Calculated properties

GGA-PBEsol run on cuprite (Cu2O) finished: mean electron mass = 0.97 m_e; vs lab value: electron mass = 0.98 m_e (cuprite, cyclotron resonance)
revPBE run on PbSrTi2O6 (I-42m) (remark: doubtful) finished: mean electron mass = 0.64 m_e
DFT-LDA run on rhombohedral K3Cu3As2 (R-3m), +3% biaxial strain in the (0001) plane finished: mean electron mass = 0.39 m_e
DFT-LDA run on orthorhombic ordered WS0.5Se1.5 (Pmn2_1), -2.25% biaxial strain in the (001) plane, other dimensions held (remark: doubtful) finished: mean electron mass = 0.38 m_e
r²SCAN run on orthorhombic Ba2GaNbO6 (Pmm2) (remark: doubtful) finished: mean electron mass = 0.71 m_e
r²SCAN run on orthorhombic Ba3ZrSn2O9 (Pmmm), on the lattice of Pb3ZrSn2O9 finished: mean electron mass = 0.29 m_e
r²SCAN+rVV10 run on hexagonal ScPbPBr2 (P-6m2), on the lattice of ScPbPI2 (remark: doubtful) finished: mean electron mass = 1.64 m_e
GGA-PBEsol run on 2H-InCuO2 (P6_3/mmc), at 3 GPa finished: mean electron mass = 0.45 m_e
r²SCAN run on monoclinic In3GaAl2N6 (Cm), +2.4% biaxial strain in the (001) plane finished: mean electron mass = 0.15 m_e
optB88-vdW run on K2PdCl4 (P4/mmm) (remark: doubtful) finished: mean electron mass = 1.25 m_e
r²SCAN run on ZrSi3C4 (P3m1) finished: mean electron mass = 0.28 m_e
SCAN run on 2H beta-GaSe, +1.12% shear strain between [1-100] and [0001] (remark: doubtful) finished: mean electron mass = 0.13 m_e; vs lab value: unstrained GaSe (hexagonal, P63/mmc): electron mass = 0.5 m_e (in the basal plane)
LDA (VWN) run on cubic KScTi2O6 (Fm-3m) finished: mean electron mass = 0.54 m_e
DFT-LDA run on Ga3Al3P5As (Pmm2) (remark: doubtful) finished: mean electron mass = 0.18 m_e
GGA-PBE run on rhombohedral In4GaAl2P7 (R3m), +3% uniaxial strain along [11-20], other dimensions held finished: mean electron mass = 0.08 m_e
GGA-PBEsol run on Ba3ZrTi2O9 (P4mm), at 10 GPa finished: mean electron mass = 0.60 m_e
DFT-LDA run on ScSbTe3 (C2) (remark: doubtful: the gap is so narrow that the bands may be inverted) finished: mean electron mass = 0.21 m_e
GGA-PBEsol run on monoclinic InGa5N6 (Cm), +1% biaxial strain in the (001) plane finished: mean electron mass = 0.13 m_e
GGA-PBEsol run on rhombohedral ordered LiTa0.5Nb0.5O3 (R-3), -3.6% uniaxial strain along [0001], other dimensions held finished: mean electron mass = 0.63 m_e
GGA-PBE run on BaPbHf2O6 (P4/mmm) finished: mean electron mass = 0.66 m_e
GLLB-SC run on trigonal ZnSe (P3m1) finished: mean electron mass = 0.12 m_e; vs lab value: ZnSe (zincblende, F-43m): electron mass = 0.14 m_e
RPBE run on trigonal YGa2Al3N6 (P3m1) finished: mean electron mass = 0.26 m_e
DFT-LDA run on defect chalcopyrite ZnGa2Se4 (I-4) finished: mean electron mass = 0.12 m_e
r²SCAN+rVV10 run on Ge3Si11 (Imm2), at 6 GPa finished: mean electron mass = 0.28 m_e